Task: estimate the DFT (PBEsol) result for Ni3Sn2Sb2 in C2/m.
Answer: V/N 17.8 Å³ per atom

Q: What does MACE-MPA-0 (machine-learned potential) give for CdHg3S2Te2 in #35?
A: The V/N is 31.8 Å³ per atom.

Q: What does MACE-MPA-0 (machine-learned potential) give for Ce2Cu3Zn in #8?
A: The V/N is 19.4 Å³ per atom.

Q: What does DFT-LDA give for Rb2TeBrCl5 in I4mm?
A: The V/N is 27.7 Å³ per atom.

Task: estimate the SCAN result for ordered Si0.5Ge0.5 in #187.
Answer: V/N 21.3 Å³ per atom

Task: estimate the r2SCAN meta-GGA result for cubic indium(III) phosphide in #216.
Answer: V/N 25.8 Å³ per atom
Experimentally, it has a volume of 25.41 Å³/atom (diffraction).

Task: estimate the PBE+D3(BJ) result for TlGaSeTe in #160.
Answer: V/N 29.7 Å³ per atom

Task: estimate the CHGNet 0.3.0 (machine-learned potential) result for ordered Mg0.5Zn0.5O in #26.
Answer: V/N 12.3 Å³ per atom

Q: What does SevenNet-0 (machine-learned potential) give for In3Ga3AsP2Sb3 in Pm?
A: The V/N is 28.6 Å³ per atom.

Task: estimate the r2SCAN+D3(BJ) result for tetragonal zirconium oxide sulfide.
Answer: V/N 13.6 Å³ per atom
Measurements on ZrOS (P213) find a volume of 15.40 Å³/atom (diffraction).

Q: What does rVV10 give for NbMo2WSe8 in Pmm2?
A: The V/N is 21.7 Å³ per atom.

Q: What does PET-OMAD-S (machine-learned potential) give for AuCu2Sn in Ama2?
A: The V/N is 15.7 Å³ per atom.